Computed values

According to PBEsol+SOC, FeMnNi in I4mm (on the lattice of FePdNi) has a density of electronic states g(E) within roughly 0.2 eV on either side of the Fermi level of 1.021 states/eV per atom, a maximum site-projected spin moment of 3.179 Bohr magnetons and a largest orbital moment magnitude on any atom of 0.053 Bohr magnetons.
According to hybrid DFT (HSE06), Cd$_{3}$Be$_{3}$Se$_{4}$Te$_{2}$ in P3m1 has a V/N of 25 Å3/atom.
At the DFT (r2SCAN) level, ordered Hf$_{1.5}$Ti$_{1.5}$Fe$_{2}$Ni in I4/mmm shows a V/N of 14 Å3/atom.
At the DD-PBE0 level, SiCO$_{4}$ in P1 shows a computed energy band gap of 11.0 eV.
At the DFT-PBEsol level, Hf$_{3}$CO$_{2}$ in Immm (+2% biaxial strain in the (001) plane, other dimensions held) shows a density of electronic states g(E) within roughly 0.2 eV on either side of the Fermi level of 0.353 states/eV per atom, a strain energy of 15.05 meV/atom and a mean in-plane normal stress in the tension-positive convention of 9.484 GPa.
In experiments on PtS (P42/mmc), the volume is 18.36 Å³/atom (diffraction). According to SevenNet-0 (machine-learned potential), PtS (platinous sulfide) in R3m has a V/N of 18 Å3/atom.
At the DFT (LDA) level, Sc$_{3}$In$_{3}$BN$_{7}$ in R3m shows an electron effective mass of 0.34 mₑ.
At the optPBE-vdW level, ZrTiZnN in P2/m shows a density of electronic states g(E) within roughly 0.4 eV on either side of the Fermi level of 0.583 states/eV per atom and an energy of mixing ΔE$_{mix}$ (reference states: Ti$_{2}$ZnN and Zr$_{2}$ZnN, both in space group R-3m) of 51.54 meV/atom.